Ca3SnF2 [Cmcm, orthorhombic], +0.8% biaxial strain in the (001) plane by PBE0+SOC => calculated smallest direct gap 2.066 eV
Sn2TiS2Se4 [P-3m1, trigonal], -1.5% biaxial strain in the (0001) plane by r2SCAN+D3(BJ) => calculated smallest direct gap 0.220 eV
BaMgHfSe4 [P4/nbm, tetragonal] by RS-DDH => calculated smallest direct gap 4.143 eV
BaMg2O3 [Immm, orthorhombic], at 8 GPa by DSH => calculated smallest direct gap 6.553 eV
MgZn2S3 [I-4m2, tetragonal] by DFT-HSE06 => calculated smallest direct gap 3.677 eV
ZnInAsSe [R3m, rhombohedral], +1% biaxial strain in the (0001) plane, other dimensions held by DFT-HSE06 => calculated smallest direct gap 0.929 eV, energy relative to the unstrained cell 1.972 meV/atom, mean in-plane stress, positive in tension 1.371 GPa
Ba2LaSbO6 [C2/m, monoclinic], on the lattice of Ba2LaBiO6 by DFT-PBEsol => calculated smallest direct gap 3.647 eV
Al4PAsSb2 [P-4m2, tetragonal] by DFT-HSE06 => calculated smallest direct gap 1.287 eV
Cs2AuI [Fm-3m, cubic] by DFT-HSE06 => calculated smallest direct gap 3.660 eV
Ag3AuTeSe [R3, rhombohedral], +1.6% biaxial strain in the (0001) plane, other dimensions held by HLE16 => calculated smallest direct gap 1.376 eV
Mg2ZnO3 [I4/mmm], +2.4% uniaxial strain along [110] by mBJ => calculated smallest direct gap 5.478 eV
CsScS2 [R-3m, rhombohedral] by DFT-PBEsol => calculated smallest direct gap 2.272 eV
ilmenite-type LiNbO3, +1% biaxial strain in the (11-20) plane by DFT-r2SCAN => calculated smallest direct gap 4.394 eV; vs lab value: unstrained LiNbO3 (R3c): smallest direct gap = 3.9 eV (single crystal, 298 K, direct transition)
TiZr2S3Se3 [P3m1, trigonal] by evGW@r2SCAN => calculated smallest direct gap 1.597 eV
LaSF [P4/nmm] by DFT-PBEsol => calculated smallest direct gap 1.280 eV; vs lab value: optical gap = 3.0 eV (tetragonal, PbFCl type, diffuse reflectance)
InGa2Al2As5 [I-4m2] by DFT-r2SCAN => calculated smallest direct gap 1.096 eV
Sr4N2HCl [R-3m] by PBE0 => calculated smallest direct gap 3.644 eV, shear modulus (Hill average) 30.99 GPa, Young's modulus (Hill average) 76.22 GPa, elastic constant C11 104.0 GPa, elastic constant C12 29.79 GPa, elastic constant C13 21.74 GPa
CuCNTe [R3m, rhombohedral] by evGW0@r2SCAN => calculated smallest direct gap 2.660 eV
Cu3VO3Te [R3m, rhombohedral] by LDA+U => calculated smallest direct gap 2.116 eV
KSeO2Br [P2_1/m, monoclinic] by DFT-HSE06 => calculated smallest direct gap 2.720 eV
InGaAl3P5 [Imm2, orthorhombic], -0.5% biaxial strain in the (001) plane by DFT-HSE06 => calculated smallest direct gap 2.314 eV
Na2SrSbH [P4/mmm, tetragonal], on the lattice of Na2CaSbH by MN12-SX => calculated smallest direct gap 1.787 eV
ZrPt2S5Se [Cm, monoclinic] by DSH => calculated smallest direct gap 1.476 eV
Sn4SSe3 [R-3m, rhombohedral], -3.6% uniaxial strain along [1-100], other dimensions held by LC-ωPBE+SOC (remark: doubtful: the cells may be in different spin or electronic states, so their differences needn't come from the stated change) => calculated smallest direct gap 0.696 eV, energy relative to the unstrained cell 15.41 meV/atom, uniaxial stress, positive in tension -3.750 GPa; vs lab value: unstrained Sn4SSe3 (alloy, Pnma): band gap = 0.99 eV (77 K)
RbPdO6Br [P312, trigonal], on the lattice of CsPdO6Br by DD-RSH-CAM => calculated smallest direct gap 4.954 eV
KYSe2 [R3m, rhombohedral] by DFT-HSE06 => calculated smallest direct gap 3.779 eV
KAuTe2 [P4/mbm] by M08-SO => calculated smallest direct gap 3.398 eV
LaSeCl [Pnma, orthorhombic] by evGW0@r2SCAN => calculated smallest direct gap 2.870 eV
Zn2HfO4 [Pbam] by vdW-DF-cx+U => calculated smallest direct gap 2.993 eV
InAl2Se3 [C2/m] by r2SCAN+D4 => calculated smallest direct gap 2.004 eV
AlPbO3 [P-31m, trigonal], +0.5% uniaxial strain along [11-20] by HSE12 => calculated smallest direct gap 1.799 eV
InAlN2 [Pmc2_1, orthorhombic] by DFT-r2SCAN => calculated smallest direct gap 1.797 eV; vs lab value: Al0.5In0.5N (alloy, wurtzite, P63mc): optical gap = 2.56 eV (film, sputtered on sapphire, degenerate n-type 10^20-10^21 cm-3, Burstein-Moss shifted)